Computed values

DFT-r2SCAN run on InNiVBr6 (P312) (remark: not the ground state) finished: magnetic moment = 0.45 μ_B/atom
DFT-r2SCAN run on RbVBr6 (C2/m), on the lattice of CsVBr6 finished: ⟨dNN⟩ = 2.602 Å, mean bond length between the Rb site and its 10 nearest neighbours = 3.774 Å
DFT-r2SCAN run on Zr6NiGa2 (P-62m), at 6 GPa finished: (V − V0)/V0 = -4.728 %
vdW-DF3-opt2 run on 2H-WS₂, +1.5% biaxial strain in the (0001) plane, other dimensions held finished: elastic strain energy = 6.645 meV atom⁻¹, average in-plane normal stress (+ tensile, − compressive) = 4.226 GPa
TASK run on CuLuMgP₂ (P3m1) finished: calculated bandgap = 0.51 eV
r2SCANh run on InN (F4̄3m), at 2.5 GPa finished: atomic volume = 15.2 Å3/atom; vs experimental value: InN (P63mc) at ambient pressure: volume = 15.39 Å³/atom (diffraction)
DFT-r2SCAN run on KGeF₃ (P2₁/m) (remark: doubtful: two programs disagree under PBEsol) finished: unit cell dimension c = 7.239 Å
DFT (LDA) run on CuIn2 (Fm-3m) finished: DOS within ~0.2 eV of EF = 0.322 states/eV per atom, mean carrier speed at the Fermi energy = 12.95 10⁵ m/s
MACE-MPA-0 (machine-learned potential) run on D022 VAl3 (I4/mmm), -0.8% uniaxial strain along [100] (remark: without LO-TO splitting) finished: highest phonon wavenumber at q = 0 (without LO–TO splitting) = 333 cm⁻¹
EAM (force field) run on PdFe₂Pt (P4/mmm) finished: atomic volume = 13.0 Å3/atom
DFT-PBEsol run on Sn3C2Ge (Imm2) finished: ΔEf = 0.66 eV/atom
DFT-PBEsol run on RhMoZrHf (P4mm), at 3 GPa finished: lowest q = 0 optical phonon frequency ν_opt (minus sign if imaginary) = 97.97 cm⁻¹